Formula, Space group, System, Method, Remark, Result, observed
Ca2InTaO6, "P4/mmm, #123", -, PBE, doubtful, effective mass of electrons 0.46 m₀, -
CuAlSe2, Amm2, -1% biaxial strain in the (001) plane, LDA, -, mean density of states in a window of roughly ±0.2 eV centred on EF 0.191 states/eV per atom; average Fermi velocity 8.711 10⁵ m/s, -
ditantalum pentoxide, "Pmm2, #25", biaxially strained by +3.6% in the (001) plane, PBE0@PBE, -, computed smallest valence-to-conduction band gap at the same k-point 4.741 eV, "unstrained Ta2O5 (Amm2): band gap = 4.0 eV (powder, diffuse reflectance)"
TiTaS2Te2, -, 2D sheet, r2SCAN, -, mean density of states in a window of roughly ±0.2 eV centred on EF 0.547 states/eV per atom, -